Lithium substituting for magnesium in Ga3Pd2RhMg3 [P-62m] (site fraction 1/9) was studied in TM, where its mean density of states in a window of roughly ±0.4 eV centred on EF equals 0.422 states/eV per atom.
Within MS1, K2Ni4Te3Se [Amm2] (remark: doubtful: it includes the strain energy of another functional's geometry) is found to have an energy of mixing ΔE_mix (reference states: KNi2Te2 and KNi2Se2, both in space group I4/mmm) of -6.196 meV/atom.
The (001) surface of Co2Fe8Si [C2/m] (film 11.9 angstroms in thickness) was studied in PBEsol, where its mean density of states in a window of roughly ±0.2 eV centred on EF equals 0.934 states/eV per atom, its spin polarisation of the electronic states near the Fermi level equals -22.12 % and its maximum spin magnetic moment on a single atom equals 2.804 μB.
Within optPBE-vdW, a sheet of Cr2Te2BrI (remark: doubtful) is found to have a work function of 5.57 eV.
Pt substituting for Zr in BaZrO3 [I4/mcm] (1 in 8) was studied in HSE06 (remark: doubtful), where its calculated largest gap near EF equals 3.752 eV and its calculated electronic gap between occupied and empty levels equals 3.752 eV. Experiment gives BaZrO3 (Pm-3m) an optical gap of 4.76 eV (assuming an indirect gap, at an unstated temperature, from a Tauc plot of transmission, on a single crystal).
The (100) surface of RuN2 [Pnnm] (film 6.1 angstroms in thickness) was studied in HSE06, where its work function equals 4.69 eV.
Ca4CdAu3Zn8 [Cm] was studied in MACE-MPA-0 (machine-learned potential), where its E_f equals -0.42 eV atom⁻¹.
Within PBEsol, AlNiGd [P-62m] is found to have a transverse acoustic velocity vT in polycrystalline form of 2.235 km/s and an elastic Debye temperature θD of 285.6 K.
The (110) surface of Zr2NbAu [P4/mmm] (4.8 Å film) was studied in HSE06 (remark: doubtful), where its mean density of states in a window of roughly ±0.2 eV centred on EF equals 0.960 states/eV per atom.
Within r2SCAN, IrFe3 [P4/mmm] is found to have a mean density of states in a window of roughly ±0.4 eV centred on EF of 0.443 states/eV per atom, a spin polarisation of the electronic states near the Fermi level of -22.82 % and a maximum spin magnetic moment on a single atom of 2.974 μB.
Barium substituting for thorium in Al2Th2C3 [Pnnm] (site fraction 1/8) was studied in PBEsol, where its mean density of states in a window of roughly ±0.4 eV centred on EF equals 0.335 states/eV per atom.
Within MACE-MPA-0 (machine-learned potential), MgNi2Te3 [P6322] (remark: doubtful: the cell and its end members may not have kept one structure) is found to have an energy of mixing ΔE_mix (reference states: MgTe and NiTe, both in space group P63/mmc) of 167.9 meV/atom.